DFT results

Compound; Symmetry; Case; Functional; Remark; Theoretical VBM–CBM gap [eV]; experimental value
rhombohedral NaScSSe; R3m, No. 160; same cell size and shape as NaYSSe; HSE; -; 2.72; -
Y2RuNiGe4; Amm2; -; HISS; -; 0.00; -
trigonal CsRbCdFeH₆; P3m1, No. 156; same cell size and shape as CsRbMgFeH₆; GGA-PBEsol; -; 1.45; -
rhombohedral boron nitride; -; under 3 GPa; HSE; -; 5.25; BN (3-layer polytype, R3m) at ambient pressure: optical gap 5.95 eV (8 K, micro-photoluminescence)
orthorhombic zinc silicon nitride; Pna2₁, No. 33; strained +1.5% in shear between [001] and [100]; HSEsol; -; 4.76; -
orthorhombic ordered Sc₀.₂₅Al₀.₇₅N; Amm2, No. 38; C2 configuration; HSE; -; 4.16; -
C20H10N4S2; P-1; at 2 GPa; HSE06+D3(BJ); doubtful: the cell isn't fully relaxed; 0.99; -
monoclinic KAuH₂S₂; Pm, No. 6; same cell size and shape as RbAuH₂S₂; rSCAN; -; 1.39; -
tetragonal TiIr intermetallic; P4/mmm, No. 123; strained +5.4% in shear between [001] and [100]; LDA; -; 0.00; unstrained TiIr (phase not stated): band gap 0 eV (a metal, no gap)
cubic Fe₁₂NiPd₃ intermetallic; Pm3̄m, No. 221; same cell size and shape as Fe₁₂Co₃Ni; SOGGA; -; 0.00; -
rhombohedral gallium monosulfide; R3̄m, No. 166; (101̄0) in-plane biaxial strain of +1%; rev-vdW-DF2; -; 1.36; GaS (3-layer polytype, R-3m): band gap 2.55 eV (film, room-temperature photoluminescence)
trigonal Ta₂HfGe₃C₆; P3m1, No. 156; -; GGA-PBEsol; -; 0.00; -